VWAl (space group I4mm)
functional: DFT-PBEsol
bulk modulus: 193 GPa

NaRhS2 (space group R-3m)
functional: DFT-PBEsol
volume: 17.3 Å³ per atom

trigonal Na2ThAs2 (space group No. 164)
functional: PBEsol+D4+SOC
bulk modulus: 48 GPa

tetragonal AuIn2AsTe2 (space group No. 119)
functional: PBEsol+D3
remark: without LO-TO splitting
top optical phonon: 215 cm⁻¹

orthorhombic Ca4SeTe3 (space group No. 65)
functional: DFT (LDA)
volume: 28.5 Å³ per atom

monoclinic NaLi2Ta3O6 (space group No. 8)
functional: DFT-r2SCAN
lowest optical phonon at the zone centre (negative if imaginary): 166.6 cm⁻¹

β-Ti3Au (space group No. 223)
functional: DFT-HSE06
density of states within about 0.2 eV of the Fermi level: 0.510 states/eV per atom

tetragonal SrPd2SiAs (space group No. 107)
functional: rev-vdW-DF2
density of states within about 0.2 eV of the Fermi level: 0.488 states/eV per atom

trigonal KLuSe2 (space group No. 164), +1% biaxial strain in the (10-10) plane
functional: r2SCAN+D3(BJ)-ATM+SOC
energy relative to the unstrained cell: 1.540 meV/atom
mean in-plane stress, positive in tension: 0.875 GPa

Zn3Te2Se (space group Immm)
functional: SevenNet-l3i5 (machine-learned potential)
energy of formation: -0.26 eV per atom

tetragonal Ti2IrSi3 (space group No. 123)
functional: DFT-r2SCAN
density of states within about 0.2 eV of the Fermi level: 0.495 states/eV per atom
Drude plasma energy (mean over directions): 4.113 eV
Drude plasma energy (in the basal plane): 4.324 eV
Drude plasma energy (along c): 3.653 eV
resistivity times mean free path, ρλ (mean over directions): 13.58 10⁻¹⁶ Ω m²
resistivity times mean free path, ρλ (in the basal plane): 11.99 10⁻¹⁶ Ω m²

orthorhombic RuGa2 (space group No. 70), +0.75% biaxial strain in the (001) plane
functional: SCAN+rVV10
energy relative to the unstrained cell: 2.008 meV/atom
mean in-plane stress, positive in tension: 2.357 GPa

CaMgVI6 (space group P312), +2% biaxial strain in the (0001) plane
functional: r2SCANh
largest spin moment on one atom: 2.683 μB

Ga2ZnGeO6 (space group R3)
functional: r2SCAN+D3(BJ)-ATM
lowest optical phonon at the zone centre (negative if imaginary): 127.7 cm⁻¹
mean electronic relative permittivity: 4.023
long-wavelength refractive index (mean over directions): 2.006
birefringence (extraordinary less ordinary index): -0.030

Na3UO4 (space group I4/mmm)
functional: DFT-PBEsol
theoretical band gap: 0.26 eV

hexagonal Ti2RhPtGe2 (space group No. 187)
functional: DFT-r2SCAN
density of states within about 0.2 eV of the Fermi level: 0.613 states/eV per atom
shear modulus (Hill average): 60.32 GPa
Young's modulus (Hill average): 163.2 GPa
elastic constant C11: 324.1 GPa
elastic constant C12: 168.9 GPa
elastic constant C13: 114.7 GPa

beta-As2Te3, -0.8% biaxial strain in the (0001) plane
functional: PET-OMAD-S+D3(BJ) (machine-learned potential)
remark: without LO-TO splitting
top optical phonon: 199 cm⁻¹
observed: unstrained As2Te3 (R-3m): highest zone-centre phonon 198.3 cm⁻¹ (powder, 295 K, Raman scattering)

orthorhombic MgGeAs2 (space group No. 33)
functional: DFT-HSE06
highest zone-centre vibration of the computed cell: 298.0 cm⁻¹

TaNb3Ni2 (space group Fmm2)
functional: DFT-PBEsol
density of states within about 0.4 eV of the Fermi level: 1.021 states/eV per atom
shear modulus (Hill average): 70.81 GPa
Young's modulus (Hill average): 191.4 GPa
highest zone-centre vibration of the computed cell: 325.9 cm⁻¹
energy of mixing from Ta2Ni and Nb2Ni in the I4/mcm structure: 0.521 meV/atom
Poisson's ratio (Hill average): 0.351

D019 Fe3Ga (space group No. 194), +0.8% uniaxial strain along [0001]
functional: PET-OMat-S (machine-learned potential)
remark: without LO-TO splitting
top optical phonon: 282 cm⁻¹

cubic HfTaF6 (space group No. 225), on the lattice of HfVF6
functional: PBEsol+SOC
remark: doubtful: a missing or small moment may come from starting with too little spin, or none
density of states within about 0.2 eV of the Fermi level: 0.801 states/eV per atom

tetragonal Pd2Si (space group No. 129)
functional: DFT-r2SCAN
remark: doubtful
resistivity at 300 K: 20.0 μΩ cm
observed: Pd2Si (P-62m): resistivity 30 μΩ cm

trigonal Mg4CdZnO6 (space group No. 164), -1.6% uniaxial strain along [0001]
functional: DFT-HSE06
theoretical smallest direct gap: 3.993 eV

monoclinic Cu2MnSiS3Te (space group No. 8)
functional: r2SCAN+rVV10
remark: not the ground state
mean electron mass: 1.33 electron masses